Compound  Space group  System  Method  Result  expt.
K₃SbTe₃  No. 160  -  PBEsol  calculated direct band gap 0.728 eV  -
BaSrCa2Sb2O  I4mm  -  MS2  calculated direct band gap 0.819 eV  -
Bi₃AsSe₃Te₃  No. 160  -  HSE06+D3(BJ)  calculated direct band gap 0.818 eV  -
LaInF₆  No. 148  -  r²SCAN0  calculated direct band gap 9.667 eV  -
hexagonal close-packed argon  -  pressurized to 4 GPa  PBE0-1/3  calculated direct band gap 12.42 eV  Ar (solid, Fm-3m) at ambient pressure: band gap 14.16 eV (4.2 K, exciton absorption series limit)
potassium indium double tungstate  No. 164  -  optB88-vdW  calculated direct band gap 4.714 eV  -
wurtzite indium monoantimonide  -  uniaxial [0001] strain of +1.5%, laterally clamped  HSE06  calculated direct band gap 0.219 eV; energy relative to the unstrained structure 2.550 meV/atom; applied uniaxial stress (σ > 0 for tension) 1.675 GPa  unstrained InSb (zincblende, F-43m): band gap 0.18 eV (298 K)
WSTe  R3m  +1% biaxial strain in the (0001) plane  HISS  calculated direct band gap 1.941 eV  -
BeZn₃S₄  No. 160  +2.4% axial strain in the [1-100] direction  PBE0  calculated direct band gap 4.399 eV  -
ditantalum pentoxide  No. 65  input structure in space group P2/m  PBEsol  calculated direct band gap 2.778 eV  Ta2O5 (Amm2): band gap 4.0 eV (powder, diffuse reflectance)
Mg2SnHg3Se3Te3  Cm  -  HSE06  calculated direct band gap 1.282 eV  -
AuCuSc₂Te₄  No. 121  -  HSE06  calculated direct band gap 1.681 eV; hole effective mass mh* harmonically averaged over directions 0.962 m_0  -